Calculated properties

alpha-antimony telluride | DFT-LDA | longitudinal wave velocity vl: 3.45 km s⁻¹ | shear wave velocity: 2.02 km s⁻¹ | ΘD: 204 K [experiment: longitudinal speed of sound = 2900 m/s (bulk reference value), transverse speed of sound = 1.75 km/s (polycrystal, 300 K, resonant ultrasound), Debye temperature = 160 K (approximate value)]
bcc barium | SCAN | longitudinal wave velocity vl: 2.12 km s⁻¹ | shear wave velocity: 1.27 km s⁻¹ | ΘD: 101 K [experiment: longitudinal speed of sound = 2.16 km/s, transverse speed of sound = 1160 m/s (295 K), Debye temperature = 110 K (bcc)]
K3Mo10O30 (space group C2/m) | PBE+D3 | longitudinal wave velocity vl: 4.77 km s⁻¹ | shear wave velocity: 2.84 km s⁻¹ | ΘD: 349 K [experiment: K0.30MoO3 (alloy, C2/m): Debye temperature = 320 K (calorimetric, low-temperature specific heat)]
rock-salt sodium iodide | r2SCAN+D3 | longitudinal wave velocity vl: 2.97 km s⁻¹ | shear wave velocity: 1.71 km s⁻¹ | ΘD: 175 K [experiment: longitudinal speed of sound = 2.731 km/s (NaCl structure, polycrystal, derived from elastic constants and density, VRH average), transverse speed of sound = 1.518 km/s (NaCl structure, polycrystal, derived from elastic constants and density, VRH average), Debye temperature = 164 K (rocksalt, calorimetric, low-temperature limit)]